- rhombohedral Mg₇S₅Se₂ (R3̄m), -0.8% biaxial strain in the (0001) plane: DFT (PBEsol) average volume per atom 17.9 Å3/atom
- orthorhombic Al₂FeLa₃O₉ (Cmmm): r2SCAN meta-GGA average volume per atom 11.2 Å3/atom
- rhombohedral Ga₂NP (R3m), at 8 GPa: r2SCAN meta-GGA average volume per atom 14.7 Å3/atom
- Ag2CdSiS3Te (Cm), +1.6% biaxial strain in the (001) plane: HSE06 hybrid DFT average volume per atom 24.7 Å3/atom
- tetragonal ZrGeO₄ (P4/nbm), +2% biaxial strain in the (001) plane: r²SCAN+D3(BJ) average volume per atom 10.5 Å3/atom; vs experiment: unstrained ZrGeO4 (I41/a): volume = 10.41 Å³/atom (diffraction)
- Cd3ZnS3Te (P3m1): SG4 average volume per atom 25.5 Å3/atom
- tetragonal ordered MgAu₅Al₀.₅Ga₀.₅ (P4̄m2): DFT (PBEsol) average volume per atom 17.8 Å3/atom
- Co₂CrGe Heusler alloy, -4.5% biaxial strain in the (110) plane: DFT-LDA average volume per atom 10.5 Å3/atom
- hexagonal NiCaO₃ (P6₃mc): r²SCAN+rVV10 average volume per atom 11.0 Å3/atom
- Ca2Ge4Se3S3 (P2/m): DFT (PBEsol) average volume per atom 21.8 Å3/atom
- In2Al2NAs3 (Pmm2): GFN1-xTB (tight binding) (remark: doubtful: it relaxed to a cell whose proportions differ from the given one's by over 8%) average volume per atom 20.3 Å3/atom
- Ti2Cu3 (I4/mmm), +1% biaxial strain in the (001) plane: DFT (PBEsol) average volume per atom 13.5 Å3/atom; vs experiment: unstrained Ti2Cu3 (I4/mmm): volume = 13.77 Å³/atom (diffraction)
- CsRb2CdF5 (Immm), -2.25% biaxial strain in the (100) plane: DFT (PBEsol) average volume per atom 20.0 Å3/atom
- InNbO4 (P-1): r²SCAN+rVV10 (remark: doubtful: the cell isn't fully relaxed) average volume per atom 11.5 Å3/atom; vs experiment: InNbO4 (P2/c): volume = 11.96 Å³/atom (diffraction)
- C28H24N2O4S4 (P-1), at 3 GPa: SevenNet-l3i5+D3(BJ) (machine-learned potential) average volume per atom 8.6 Å3/atom; vs experiment: C28H24N2O4S4 (P-1) at ambient pressure: volume = 10.78 Å³/atom (296 K, diffraction)
- Hf3Ti3Ni4Zn2 (I4mm), I4mm order with 44% unlike pairs: PET-OMat-S (machine-learned potential) average volume per atom 15.5 Å3/atom
- BaVP2 (P4/nmm): r2SCAN meta-GGA (remark: doubtful) average volume per atom 24.6 Å3/atom
- trigonal Zn₃Cd₃Se₅Te (P3m1), -0.8% biaxial strain in the (0001) plane: MS-PBEl average volume per atom 26.9 Å3/atom
- tetragonal InFe₂Mn (P4/mmm): r2SCAN meta-GGA average volume per atom 14.6 Å3/atom
- trigonal Cu₃Ag₂Ru (P3m1), +1.2% biaxial strain in the (0001) plane: MACE-MPA-0 (machine-learned potential) average volume per atom 14.7 Å3/atom
- NiAl4 (I4/m), +2.4% biaxial strain in the (001) plane: EAM (force field) average volume per atom 14.5 Å3/atom
- alpha-Mg₂P₂O₇: DFT (PBEsol) average volume per atom 10.9 Å3/atom; vs experiment: volume = 10.82 Å³/atom (296 K, diffraction)
- cubic WNa₂Br₆ (Fm3̄m): BEEF-vdW average volume per atom 31.3 Å3/atom
- tetragonal Cu₂BaO₂ (I4₁/amd): PET-OMAD-S (machine-learned potential) average volume per atom 16.1 Å3/atom; vs experiment: volume = 16.48 Å³/atom (diffraction)